DFT results

## Al$_3$W$_8$C (P422)
PBEsol+SOC results
calculated energy gap: 0.00 eV

## CsMg4P2As (P4/mmm)
optB88-vdW results
calculated energy gap: 1.32 eV

## InNbTa (I4mm)
DFT (r2SCAN) results
calculated energy gap: 0.00 eV

## Ag2InO4 (I41/a)
optB88-vdW results
calculated energy gap: 0.00 eV

## Rh$_3$Zr (Pm$\bar{3}$m), on the lattice of TiRh3
PBEsol+DMFT results
calculated energy gap: 0.00 eV

## TaMoCN (R3m), on the lattice of TaNbCN
PBEsol+DMFT results
calculated energy gap: 0.00 eV

## AgZn2InO4 (I-42m), -3% uniaxial strain along [110]
hybrid DFT (HSE06) results
calculated energy gap: 1.17 eV

## germanium diphosphide (Pa$\bar{3}$)
LDA+SOC results
calculated energy gap: 0.00 eV

## Hg$_2$Cd$_4$Se$_2$TeS$_3$ (C2), at 2 GPa
DSH+SOC results
calculated energy gap: 1.28 eV

## TiHf$_3$Se$_5$Te$_3$ (P3m1)
HISS results
calculated energy gap: 0.00 eV

## CuAuLaCa (F$\bar{4}$3m)
SOGGA results
calculated energy gap: 0.00 eV

## Pd3Pt3Ag2 (P2/m)
DFT (r2SCAN) results
calculated energy gap: 0.00 eV

## In$_3$CuLa$_4$ (Pmm2)
HSE12s results
calculated energy gap: 0.00 eV

## Ta2Ni3Ir (R-3m), on the lattice of Ta2CoNi3
vdW-DF-C09 results
calculated energy gap: 0.00 eV

## TiZrNSe (P$\bar{6}$m2)
BEEF-vdW results
calculated energy gap: 0.00 eV

## VMoS$_3$Te (P3m1)
rVV10+SOC results
calculated energy gap: 0.00 eV

## Sr3Bi2Se6 (R-3m)
HSE06+D3(BJ) results
calculated energy gap: 1.28 eV

## titanium(IV) carbide (P6/mmm), on the lattice of TiO
v2-sregTM results
calculated energy gap: 0.00 eV

## Cd3SnSeTe3 (P4/mmm)
DFT (LDA) results
calculated energy gap: 0.00 eV

## ZnYAsS (R$\bar{3}$m)
HSE06+D3(BJ) results
calculated energy gap: 0.99 eV

## CuNiIr (I4mm), at 2.5 GPa
hybrid DFT (HSE06) results
calculated energy gap: 0.00 eV

## W2Mo2Si5Ge3 (I4mm)
hybrid DFT (HSE06) results
calculated energy gap: 0.00 eV

## SnTaZrTe$_6$ (P3m1)
rVV10 results
calculated energy gap: 0.00 eV

## stannous selenide (Fmm2)
hybrid DFT (HSE06) results
remark: doubtful
calculated energy gap: 0.34 eV
expt.: SnSe (orthorhombic Pnma layered): band gap = 0.83 eV (295 K, near-infrared absorption spectroscopy)

## Ga$_2$Au$_2$MgSr (P$\bar{3}$m1)
r2SCAN+SOC results
calculated energy gap: 0.00 eV

## ZrPdCu (I4mm)
optPBE-vdW results
calculated energy gap: 0.00 eV

## BaO$_3$ (Aea2)
hybrid DFT (HSE06) results
calculated energy gap: 4.30 eV

## AsSe2S3F (P1)
HISS results
calculated energy gap: 1.92 eV

## Sb2Se2Te (R3m), -3% uniaxial strain along [0001], other dimensions held
r2SCANh results
calculated energy gap: 0.56 eV

## RhNaO$_2$ (Fd$\bar{3}$m)
DFT (LDA) results
calculated energy gap: 1.22 eV
expt.: RhNaO2 (R-3m): band gap = 1.8 eV (298 K, UV-vis diffuse reflectance)

## Be2Hg2Se3Te (R3m)
hybrid DFT (HSE06) results
calculated energy gap: 0.20 eV

## disodium peroxide (P6$_3$/mmc)
vdW-DF3-opt1 results
calculated energy gap: 1.76 eV